Calculated properties

GGA-PBEsol predicts that Ga5As3Se3 (space group Pmm2) has an atomic volume of 24 Å3/atom.
GGA-PBEsol gives tetragonal MnNi₂AuN (space group P4/mmm, no. 123) an atomic volume of 11 Å3/atom.
PET-OMat-S (machine-learned potential) predicts that monoclinic Sn₄AsI₅ (space group C2/m, no. 12) has an atomic volume of 39 Å3/atom.
r2SCANh predicts that tetragonal AcSBr (space group P4/nmm, no. 129) (-1.2% [001] uniaxial strain) has an atomic volume of 32 Å3/atom.
PET-OMAD-S (machine-learned potential) gives rhombohedral VNbC (space group R3m, no. 160) an atomic volume of 12 Å3/atom.
PET-OMat-S+D3(BJ) (machine-learned potential) predicts that orthorhombic In₂Al₂P₃Sb (space group Pmm2, no. 25) has an atomic volume of 25 Å3/atom.
HSE gives triclinic MnAl₂S₂Se₂ (space group P1, no. 1) an atomic volume of 24 Å3/atom.
r²SCAN gives orthorhombic Rb₂VCl₃F (space group Immm, no. 71) (remark: not the ground state) an atomic volume of 25 Å3/atom.
HSE gives NbCrCo (space group Imma) (at 6 GPa) an atomic volume of 13 Å3/atom.
r2SCAN-L predicts that Ta2Ni3Rh (space group R-3m) has an atomic volume of 14 Å3/atom.
DFT-LDA predicts that AgAuS2 (space group C2/m) (+1% uniaxial strain along [100]) has an atomic volume of 19 Å3/atom.
In the lab, AlRu (Pm-3m) shows a volume of 13.39 Å³/atom (diffraction). AM05 gives B2 AlRu (space group Pm3̄m, no. 221) an atomic volume of 13 Å3/atom.